r2SCAN gives Pt2GeSi (Pmma) (-2% biaxial strain in the (001) plane) an average volume per atom of 14.9 Å³ per atom. PBE+U gives trigonal S1 Sn3 Te2 (P-3m1) an average volume per atom of 29.9 Å³ per atom. vdW-DF2 gives tetragonal O2 Sn1 Zn1 (P4mm) an average volume per atom of 18.3 Å³ per atom. PBE predicts that hexagonal Ca1 Cd1 Ge1 P2 (P63mc) has an average volume per atom of 24.1 Å³ per atom. PBE gives orthorhombic Co4 Mn1 Pd2 Pt1 (Pmmm) an average volume per atom of 13.1 Å³ per atom. r²SCAN+D4 gives orthorhombic Al1 As3 Ga3 Sb1 (Amm2) an average volume per atom of 24.0 Å³ per atom. MACE-MPA-0+D3(BJ) (machine-learned potential) predicts that trigonal ordered In0.5Ga0.5P (P3m1) has an average volume per atom of 23.1 Å³ per atom. LDA predicts that tetragonal PbTiO3 has an average volume per atom of 12.1 Å³ per atom. As measured, it has a volume of 12.63 Å³/atom (diffraction). optB88-vdW gives fcc Cu an average volume per atom of 11.8 Å³ per atom. Measurements on Cu (Fm-3m) find a volume of 11.83 Å³/atom (diffraction). MACE-MPA-0 (machine-learned potential) gives rock-salt HfN (at 6 GPa) an average volume per atom of 11.4 Å³ per atom. When HfN (Fm-3m) at ambient pressure is measured, the volume is 11.53 Å³/atom (diffraction). LDA predicts that MnCo2 (Fd-3m) has an average volume per atom of 11.0 Å³ per atom. r2SCAN gives cubic CdTe (-2.4% uniaxial strain along [110]) an average volume per atom of 35.0 Å³ per atom. In the lab, unstrained CdTe (F-43m) shows a volume of 34.01 Å³/atom (diffraction). PET-OMat-S+D3(BJ) (machine-learned potential) predicts that wurtzite InSb has an average volume per atom of 35.1 Å³ per atom. Experiment gives InSb (F-43m) a volume of 33.85 Å³/atom (diffraction). vdW-DF-cx predicts that rhombohedral F6 Pt1 Zn1 (R-3) (+1% uniaxial strain along [11-20]) has an average volume per atom of 12.4 Å³ per atom. In the lab, unstrained F6 Pt1 Zn1 (R-3) shows a volume of 12.37 Å³/atom (diffraction). PBEsol gives orthorhombic B2 Co3 Pd1 (Fmm2) (-3% uniaxial strain along [001]) an average volume per atom of 9.1 Å³ per atom. revTPSS predicts that tetragonal ordered In0.5Al0.5Sb (P-4m2) has an average volume per atom of 32.1 Å³ per atom. SevenNet-l3i5 (machine-learned potential) gives hexagonal Ge1 Ni1 Pt1 (P63/mmc) an average volume per atom of 13.6 Å³ per atom. MACE-MPA-0 (machine-learned potential) predicts that vacancy-ordered double perovskite Cs2SnCl6 (Fm-3m) has an average volume per atom of 34.6 Å³ per atom. When Cs2SnCl6 (Fm-3m) is measured, the volume is 30.78 Å³/atom (diffraction). PET-OMat-S (machine-learned potential) predicts that Mn3Ni3Sn2 (P4mm) has an average volume per atom of 13.8 Å³ per atom. PET-MAD-S 1.6 (machine-learned potential) gives tetragonal ordered MgS0.25Te0.75 (P-4m2) an average volume per atom of 30.6 Å³ per atom. PET-MAD-S 1.6+D3(BJ) (machine-learned potential) gives rhombohedral S1 Sb2 Se1 Te1 (R3m) an average volume per atom of 27.9 Å³ per atom. PBE+U predicts that EuTlHfF7 (Cmcm) has an average volume per atom of 18.6 Å³ per atom. r²SCAN+D3(BJ) gives hexagonal In1 Te1 (P63/mmc) (-3.6% biaxial strain in the (0001) plane) an average volume per atom of 34.2 Å³ per atom. As measured, unstrained In1 Te1 (Fm-3m) has a volume of 29.22 Å³/atom (diffraction). PET-OMat-S+D3(BJ) (machine-learned potential) predicts that trigonal S1 Se5 Sn2 Ti1 (P3m1) (-1.5% uniaxial strain along [11-20]) has an average volume per atom of 23.5 Å³ per atom.